Calculated properties

With DFT-PBEsol, we obtain for AlGaNAs in #156 ((0001) in-plane biaxial strain of -0.8%) a density of states within about 0.2 eV of the Fermi level of 0.149 states/eV per atom, an energy relative to the unstrained cell of 1.469 meV/atom and a mean in-plane stress, positive in tension of -1.547 GPa. Calculations on ordered Mg₀.₅Cd₀.₅S₀.₅Se₀.₅ in #156 ((10-10) in-plane biaxial strain of -1.2%) with PET-OMAD-S (machine-learned potential) yield a volume of 25.1 Å³ per atom. With DFT-PBEsol, we obtain for TiAu2 in I4/mmm a density of states within about 0.2 eV of the Fermi level of 0.607 states/eV per atom, a mean Fermi velocity of 2.050 10⁵ m/s, a spin polarisation near the Fermi level of 31.94 %, a largest spin moment on one atom of 0.227 μB, a Drude plasma energy (mean over directions) of 2.273 eV and a Drude plasma energy (in the basal plane) of 2.479 eV. Calculations on cubic SrSnO3 in Pm-3m with PW91 yield a lowest optical phonon at the zone centre (negative if imaginary) of 46.84 cm⁻¹. Calculations on ordered InTe₀.₅S₀.₅ in #166 with DFT-PBE yield an energy of formation of -0.31 eV per atom. Calculations on ordered Hf₀.₅Zr₀.₅O₂ in #59 ((001) biaxial strain, ε∥ = +1.5%, ε⊥ = 0) with PBE0@PBE yield a calculated band gap of 6.75 eV. With DFT-PBEsol, we obtain for NbTaTiC₃ in #164 (under an applied pressure of 2 GPa) a volume of 10.6 Å³ per atom. As measured, ZrN (Fm-3m) has a volume of 11.99 Å³/atom (diffraction). Calculations on rock-salt ZrN in Fm-3m with DFT-PBE yield a volume of 12.1 Å³ per atom.